Simulation summary

Hf<sub>3</sub>C<sub>2</sub> (space group P6<sub>3</sub>/mmc) / DFT (PBE) / lattice parameter a: 3.284 Å / length of lattice vector c: 16.41 Å / D<sub>calc</sub>: 12.12 g/cm³ / avg. NN distance r<sub>NN</sub>: 2.247 Å
Ti<sub>2</sub>MoAlC<sub>2</sub> (space group P6<sub>3</sub>mc), 2.5 GPa / PET-OMAD-S (machine-learned potential) / V/N: 12.0 Å³/atom
InAgAu<sub>2</sub>Sn<sub>2</sub> (space group Immm), fixed InCuAu<sub>2</sub>Sn<sub>2</sub> cell / DFT (PBEsol) / theoretical electronic band gap: 0.00 eV
ThOs<sub>2</sub>Si<sub>2</sub> (space group I4/mmm), uniaxial [001] strain of +1.5% / optB88-vdW / N(E) within ~0.2 eV of E<sub>F</sub>: 0.542 states/eV per atom
IrNiSi<sub>4</sub> (space group R-3m) / MACE-MPA-0 (machine-learned potential) (remark: without LO-TO splitting) / highest-frequency Γ mode without LO–TO splitting: 348 1/cm
VSbO<sub>2</sub>F<sub>2</sub> (space group C2/c) / PBE+U / net magnetization: 0.00 μ_B/atom
bronze-phase titania / DFT (PBE) / D<sub>calc</sub>: 3.634 g/cm³ / avg. NN distance r<sub>NN</sub>: 1.861 Å / lattice parameter a: 12.27 Å / b: 3.756 Å / length of lattice vector c: 6.625 Å / lattice angle β of the conventional cell: 107.0 degrees; vs expt.: density 3.73 g/cm³ (TiO2(B), monoclinic), a = 12.197, b = 3.754, c = 6.535 Å (on the paper's own axes)
Mo<sub>3</sub>RuCN<sub>3</sub> (space group P3m1) / DFT (PBEsol) / N(E) within ~0.2 eV of E<sub>F</sub>: 0.629 states/eV per atom
SrNb2O6 (space group P4/mmm) / MACE-MPA-0 (machine-learned potential) / lowest Γ-point phonon frequency excluding acoustic modes (imaginary reported as negative): -142.4 1/cm
ordered Ta<sub>0.5</sub>Nb<sub>0.5</sub>N (space group P-6m2) / PET-MAD-S 1.6 (machine-learned potential) / V/N: 10.6 Å³/atom
niobium phosphide (space group P-6m2) / DFT (PBEsol) / formation energy: -1.09 eV/atom
zinc-blende BeSe (space group F-43m), -2.4% uniaxial strain along [111] / HSE06 hybrid DFT / theoretical electronic band gap: 3.27 eV; vs expt.: unstrained BeSe (F-43m): band gap 4.2 eV
cubic TmFe₂In (space group Fm3̄m) / r2SCAN+rVV10 (remark: doubtful) / formation energy: 0.23 eV/atom
ordered Mg<sub>0.6</sub>Cd<sub>0.4</sub>O (space group R-3m) / DFT (PBEsol) / V/N: 10.8 Å³/atom
Cd<sub>2</sub>TiMnO<sub>6</sub> (space group P4/mmm) / DFT (PBE) (remark: doubtful) / N(E) within ~0.2 eV of E<sub>F</sub>: 0.085 states/eV per atom / spin polarization near the Fermi level: 33.78 %
ordered Ge<sub>0.2</sub>Si<sub>0.8</sub>C (space group R3m) / rev-vdW-DF2 / formation energy: 0.49 eV/atom